{"compound": "SnPb14Si", "space_group": "R3m", "method": "PET-MAD-S 1.6 (machine-learned potential)", "K_0 [GPa]": 33}
{"compound": "In3AlP2Sb2", "space_group": "Cm", "method": "PET-MAD-S 1.6 (machine-learned potential)", "K_0 [GPa]": 55}
{"compound": "B2 TiRu", "space_group": "Pm-3m", "method": "HSE06", "K_0 [GPa]": 242}
{"compound": "Ga2AlP2As", "space_group": "I4/mmm", "method": "r2SCAN", "K_0 [GPa]": 95}
{"compound": "MnGe", "space_group": "Pm-3m", "system": "on the lattice of MnSi", "observed": "MnGe (cubic B20, P213): bulk modulus = 106 GPa (powder, neutron diffraction under pressure)", "method": "PET-OMat-S (machine-learned potential)", "K_0 [GPa]": 281}
{"compound": "Hf4Ir2Co", "space_group": "R-3m", "method": "PET-OMat-S (machine-learned potential)", "K_0 [GPa]": 163}
{"compound": "LaCrH6", "space_group": "R-3m", "method": "MACE-MPA-0 (machine-learned potential)", "remark": "not the ground state", "K_0 [GPa]": 55}
{"compound": "CaK2Se2", "space_group": "P-3m1", "method": "PET-OMAD-S (machine-learned potential)", "K_0 [GPa]": 22}
{"compound": "Hf2Zr4CoSn2", "space_group": "Amm2", "method": "r2SCAN", "K_0 [GPa]": 120}
{"compound": "BaAu2", "space_group": "P6/mmm", "system": "on the lattice of BaGe2", "method": "SOGGA11", "K_0 [GPa]": 50}
{"compound": "Zn2LaBiO6", "space_group": "R-3", "method": "MACE-MPA-0+D3(BJ) (machine-learned potential)", "K_0 [GPa]": 127}
{"compound": "Na2LiRhH6", "space_group": "P-3m1", "method": "r2SCAN", "K_0 [GPa]": 21}
{"compound": "YbHOSe", "space_group": "P2_1/m", "method": "r2SCAN", "K_0 [GPa]": 74}
{"compound": "BaLaTi2O5", "space_group": "P4/mmm", "method": "SevenNet-l3i5 (machine-learned potential)", "K_0 [GPa]": 131}
{"compound": "Ba2PtNiSb2", "space_group": "P-6m2", "method": "PBEsol", "K_0 [GPa]": 61}
{"compound": "CoAu3Sn4", "space_group": "P-3m1", "method": "HSE06", "K_0 [GPa]": 100}
{"compound": "Tl2PdF3Cl", "space_group": "Amm2", "method": "SevenNet-0 (machine-learned potential)", "K_0 [GPa]": 12}
{"compound": "OsS2I12", "space_group": "C2/m", "method": "rVV10", "K_0 [GPa]": 13}
{"compound": "Ti4ZnCd", "space_group": "Pmmn", "method": "MACE-MPA-0 (machine-learned potential)", "K_0 [GPa]": 102}
{"compound": "Rh2CuAl4", "space_group": "R-3m", "method": "MACE-MPA-0 (machine-learned potential)", "K_0 [GPa]": 145}
{"compound": "SrLaFeSnO6", "space_group": "Pc", "method": "PBEsol", "remark": "not the ground state", "K_0 [GPa]": 161}
{"compound": "hcp Ni", "observed": "Ni (phase not stated): bulk modulus = 190 GPa (single crystal, 298 K, cubic, derived from single-crystal elastic constants)", "method": "PBEsol", "K_0 [GPa]": 227}
{"compound": "La2Cu2AlInGa4", "space_group": "Pmm2", "method": "HSE06", "K_0 [GPa]": 80}
{"compound": "KLaRu2O6", "space_group": "P4/mmm", "method": "SevenNet-l3i5 (machine-learned potential)", "K_0 [GPa]": 168}